First-principles data

TaNbV2O10 (space group Pm, #6), [010] axis strained uniaxially by +1% by revPBE -> hole effective mass (harmonic mean over directions) 2.489 m_e
InGaO3 (space group R-3, #148) by PBE -> me* 0.18 m_e
In2GaSb3 (space group P3m1, #156) by PBEsol -> bulk elastic modulus 45 GPa
TiO2 (anatase) by PBEsol (remark: doubtful: it includes the strain energy of another functional's geometry) -> formation energy -3.15 eV atom⁻¹ [experiment: formation enthalpy = -939.7 kJ/mol (anatase, 298 K)]
SiGe (space group R-3m), -1% uniaxial strain along [11-20] by Tersoff (force field) -> volume 21.2 Å³ per atom
BaLiTeF (space group P4/nmm, #129) by PBEsol -> softest optical mode frequency at q = 0 (negative if unstable) 70.63 cm^-1, mean electronic dielectric constant ε∞ 4.851, isotropically averaged refractive index n(λ → ∞) 2.203, double refraction (ne − no) -0.164
R8 Si (space group R-3), -1% biaxial strain in the (0001) plane by spline MEAM (force field) (remark: doubtful: this method may have relaxed the cell to another structure than the given one) -> strain energy Es 4.235 meV per atom, avg. in-plane stress (+ = tension) -3.933 GPa
Sc4InN5 (space group R-3m, #166) by rSCAN -> me* 0.40 m_e
PbSi2Ge3 (space group Cm, #8), biaxially strained by +1.5% in the (100) plane by PBEsol -> electronic DOS in a window of about ±0.4 eV centered on the Fermi energy 0.133 states/eV per atom, strain energy Es 3.411 meV per atom, avg. in-plane stress (+ = tension) 1.478 GPa
TiCu (space group P63/mmc, #194) by SevenNet-l3i5 (machine-learned potential) -> volume 14.9 Å³ per atom [experiment: TiCu (P4/mmm): volume = 14.08 Å³/atom (diffraction)]
Mg2ZnO3 (space group I4/mmm), +4.5% shear strain between [001] and [110] by GW (G₀W₀@PBEsol) -> computed energy band gap 4.36 eV
GeSi2O6 (space group C222, #21), [001] axis strained uniaxially by -2.25% by PBEsol -> cell parameter a 5.185 Å, length of lattice vector b 9.147 Å, unit-cell edge length c 5.539 Å, mass density 2.842 g/cm3, mean nearest-neighbour distance 1.629 Å, shortest bond length from Si to its first coordination sphere 1.613 Å
Zn3As2 (space group Pn-3m, #224) by AM05 -> electronic DOS in a window of about ±0.2 eV centered on the Fermi energy 0.195 states/eV per atom
spinel In2ZnO4 by LDA (remark: doubtful: it includes the strain energy of another functional's geometry) -> formation energy -1.71 eV atom⁻¹
Mg14SiBi (space group Amm2, #38) by PBE -> volume 22.7 Å³ per atom
Ga2AlPAs2 (space group P3m1, #156) by r2SCAN -> volume 22.0 Å³ per atom